Formula & Space group & System & Functional & Remark & Result & expt. \\
\hline
ScRhPt2 & #123 & +2% uniaxial strain along [100] & r²SCAN & without LO-TO splitting & highest zone-center phonon frequency 238 cm⁻¹ & - \\
ferroelectric lithium metaniobate & #161 & +0.5% biaxial strain in the (11-20) plane & r²SCAN & - & volume 10.7 Å³ per atom & unstrained LiNbO3 (R3c): volume = 10.63 Å³/atom (293 K, diffraction) \\
BaPb3O4 & #107 & +0.75% uniaxial strain along [100] & SevenNet-0 (machine-learned potential) & - & volume 21.4 Å³ per atom & - \\
Ba2SiO4 (dibarium silicate) & #139 & - & GW (G0W0 from r2SCAN) & - & theoretical smallest direct gap 4.799 eV & - \\
AlVO4 (aluminium orthovanadate) & #216 & - & LDA & - & shear modulus (Hill average) 20.29 GPa; Young's modulus (Hill average) 57.05 GPa; elastic constant C11 117.6 GPa; elastic constant C12 92.33 GPa; elastic constant C44 27.90 GPa & - \\
w-boron nitride & #186 & -2.4% uniaxial strain along [11-20] & PET-MAD-S 1.6 (machine-learned potential) & - & volume 5.8 Å³ per atom & unstrained BN (F-43m): volume = 5.91 Å³/atom (diffraction) \\
NiCoSe2 & #166 & - & GGA-PBEsol & - & bulk modulus 95 GPa & - \\
CdAlB4 & #71 & - & SevenNet-l3i5 (machine-learned potential) & without LO-TO splitting & highest zone-center phonon frequency 853 cm⁻¹ & - \\
SnSiO4 & I41/a & - & HISS & - & theoretical smallest direct gap 5.191 eV & - \\
BeZn3S4 & #215 & - & r²SCAN & - & static dielectric constant 8.3 & - \\
HfNi2P2 & P-3m1 & - & GGA-PBEsol & - & shear modulus (Hill average) 71.14 GPa; Young's modulus (Hill average) 188.6 GPa; elastic constant C11 272.4 GPa; elastic constant C12 112.7 GPa; elastic constant C13 144.0 GPa; elastic constant C33 276.0 GPa & - \\
CsRbPb2Br6 & #31 & - & r²SCAN & without LO-TO splitting & highest zone-center phonon frequency 150 cm⁻¹ & - \\
Mg4CdS5 & #119 & - & r²SCAN & - & lowest optical phonon at the zone centre (negative if imaginary) 56.31 cm⁻¹; mean lattice thermal conductivity at 300 K 12.09 W/(m K); lattice thermal conductivity across the c axis at 300 K 15.16 W/(m K); mean lattice thermal conductivity at 300 K with a single isotope of each element 12.59 W/(m K) & - \\
PtRhB2 & #119 & at 4.5 GPa & r2SCAN+D3(BJ)+SOC & - & density of states within about 0.2 eV of the Fermi level 0.462 states/eV per atom; mean Fermi velocity 4.792 10⁵ m/s & - \\
RuIr3 & #47 & - & LDA & doubtful: it includes the strain energy of another functional's geometry & energy relative to the I4/mmm structure 7.24 meV/atom & - \\
CaLaNi2Si4 & #38 & at 6 GPa & GGA-PBEsol & - & theoretical band gap 0.00 eV & - \\
NaIrF6 & #148 & - & GGA-PBEsol & doubtful: it relaxed to a cell whose proportions differ from the given one's by over 8%; without LO-TO splitting & highest zone-center phonon frequency 659 cm⁻¹ & - \\
antifluorite dilithium oxide & - & +1% uniaxial strain along [001], other dimensions held & HSE06 & - & theoretical band gap 6.56 eV & unstrained Li2O (Fm-3m): optical gap = 6.6 eV (optical absorption) \\
Y4PbGe7 & Cm & - & r²SCAN & - & formation energy -0.58 eV per atom & - \\
ScRhPd2 & #123 & - & HSE06 & - & formation energy -0.86 eV per atom & - \\
Au2In7Sn & #1 & - & HSE06 & - & theoretical band gap 0.00 eV & - \\
KBa2BiO5 & Immm & -3% biaxial strain in the (010) plane, other dimensions held & MACE-MPA-0 (machine-learned potential) & - & energy relative to the unstrained cell 20.34 meV/atom; mean in-plane stress, positive in tension -5.830 GPa & - \\
TiPdNiGa & F-43m & on the lattice of TiPdNiAl & r2SCAN+rVV10 & - & net magnetic moment 0.00 μB per atom & - \\
LaPt & #194 & - & MACE-MPA-0 (machine-learned potential) & - & volume 27.2 Å³ per atom & - \\